First-principles data

crystal & symmetry & system & theory & remark & result & observed \\
\hline
AlVO₂Se₂ & P-6m2 & - & DFT (LDA) & - & maximum spin magnetic moment on a single atom 0.388 Bohr magnetons & - \\
Br₂Cl₃F₃ & Cm & - & PBE+D3(BJ) & - & longest Br bond length in the first coordination shell 2.581 Å & - \\
NbCoCu & Imma & +1.2% uniaxial strain along [001] & DFT-PBEsol & - & density of states within about 0.2 eV of the Fermi energy 1.290 states/eV per atom; spin polarization around the Fermi energy 3.29 %; maximum spin magnetic moment on a single atom 0.124 Bohr magnetons; strain energy per atom 1.059 meV per atom; uniaxial tensile stress (negative in compression) 2.233 GPa & - \\
W₂Re₂SSe₇ & Pm & +1.2% uniaxial strain along [100] & r2SCAN+D3(BJ) & - & density of states within about 0.4 eV of the Fermi energy 0.361 states/eV per atom; strain energy per atom 1.137 meV per atom; uniaxial tensile stress (negative in compression) 1.665 GPa & - \\
SnGeSi₂O₈ & Imm2 & - & AM05 & - & directional harmonic mean hole mass ⟨1/m_h*⟩⁻¹ 1.324 mₑ & - \\
LaSc₂N₃ & P-3m1 & - & MACE-MPA-0+D3(BJ) (machine-learned potential) & - & min. optical phonon freq. at Γ (imag. as negative) 102.0 1/cm & - \\
Zn₃In & I4/mmm & - & DFT (r2SCAN) & - & volume 17.2 Å^3/atom & - \\
InGa2AlSe4 & P3m1 & - & PET-MAD-S 1.6+D3(BJ) (machine-learned potential) & - & elastic stiffness constant C44 10.34 GPa; VRH Poisson's ratio 0.257 & - \\
BiInSb₂Te₆ & R3m & at 2 GPa & PBE+D3(BJ) & - & total density of states (TDOS) at E_F 0.034 states/eV per atom & - \\
SnSi3Ge4 & Amm2 & +2.4% uniaxial strain along [010] & DFT-PBEsol & - & lattice constant a 4.014 Å; b 8.248 Å; unit-cell parameter c 11.29 Å; theoretical density 4.387 g/cm³; average nearest-neighbor distance 2.441 Å; shortest Ge–neighbor distance in the first coordination shell 2.404 Å & - \\
zirconium oxide (ZrO₂) & P4₂/mnm & on the lattice of TiO2 & DFT-PBEsol & - & theoretical direct gap E_g,dir 4.060 eV & unstrained ZrO2 (monoclinic, P21/c): smallest direct gap 5.3 eV (electron energy loss spectroscopy) \\
titanium monocarbide (TiC) & Fm-3m & on the lattice of VC & DFT (LDA) & - & VRH Poisson's ratio 0.256; polycrystalline longitudinal elastic wave velocity v_l 11.80 km/s; transverse acoustic velocity v_T in polycrystalline form 6.760 km/s; elastic-constant Debye temperature T_D 1093 K & unstrained TiC (Fm-3m): Poisson's ratio 0.19 (bulk value), longitudinal speed of sound 10.12 km/s (ceramic, ultrasonic pulse-echo), transverse speed of sound 6.1 km/s (ceramic, 96% dense, pulse-echo ultrasonic), Debye temperature 923 K \\
Cs₂ZrBr₃I₃ & R3m & +3% biaxial strain in the (0001) plane & DFT-PBEsol & - & directional harmonic mean hole mass ⟨1/m_h*⟩⁻¹ 0.794 mₑ; strain energy per atom 3.995 meV per atom; average in-plane stress (tensile positive) 0.488 GPa & - \\
Na₂CrV₂O₈ & Pba2 & - & DFT (r2SCAN) & - & maximum spin magnetic moment on a single atom 1.920 Bohr magnetons & - \\
HfTi₂MoN₄ & P3m1 & at 1.5 GPa & PET-MAD-S 1.6 (machine-learned potential) & - & volume 10.0 Å^3/atom & - \\
CrTiCN & P4/mmm & -3% uniaxial strain along [100] & DFT-PBE & not the ground state & density of states within about 0.2 eV of the Fermi energy 0.527 states/eV per atom; average Fermi velocity 3.230 10⁵ m/s; spin polarization around the Fermi energy 52.54 %; maximum spin magnetic moment on a single atom 2.366 Bohr magnetons & - \\
wurtzite gallium(III) antimonide & - & - & MACE-MPA-0 (machine-learned potential) & - & compression modulus 50 GPa & GaSb (F-43m): bulk modulus 56 GPa (polycrystal, 298 K) \\
Ti₂Ru₃RhAl₂ & P4/mmm & +1% biaxial strain in the (001) plane & DFT (r2SCAN) & - & lattice constant a 3.076 Å; unit-cell parameter c 11.96 Å; theoretical density 8.156 g/cm³; average nearest-neighbor distance 2.599 Å; shortest Al–neighbor distance in the first coordination shell 2.585 Å; longest Al bond length in the first coordination shell 3.076 Å & - \\
Mo2Se3Te & P3m1 & +1% biaxial strain in the (0001) plane, other dimensions held & PBE+D3(BJ) & - & directional harmonic mean hole mass ⟨1/m_h*⟩⁻¹ 1.061 mₑ; strain energy per atom 2.488 meV per atom; average in-plane stress (tensile positive) 2.023 GPa & - \\
Al₂SbP & R-3m & - & DFT-PBE & - & ΔH_f -0.14 eV per atom & - \\
PdAu₄Cu₃Sn₄ & C2/m & -3.6% uniaxial strain along [001] & DFT (r2SCAN) & - & density of states within about 0.4 eV of the Fermi energy 0.318 states/eV per atom; uniaxial tensile stress (negative in compression) -4.401 GPa & - \\
yttrium monoaluminate (YAlO₃) & R3m & on the lattice of ScAlO3 & DFT (r2SCAN) & - & electron effective mass m* 0.76 mₑ & - \\
wurtzite ZnTe & P63mc & -3% uniaxial strain along [0001] & DFT-PBE & without LO-TO splitting & highest Γ-point phonon frequency 182 1/cm & unstrained ZnTe (zinc blende, F-43m): highest zone-centre phonon 177 cm⁻¹ (single crystal, 300 K, off-resonance Raman) \\
SnGe₇ & Pmm2 & - & PBEsol+D3(BJ) & - & ΔH_f 0.03 eV per atom & - \\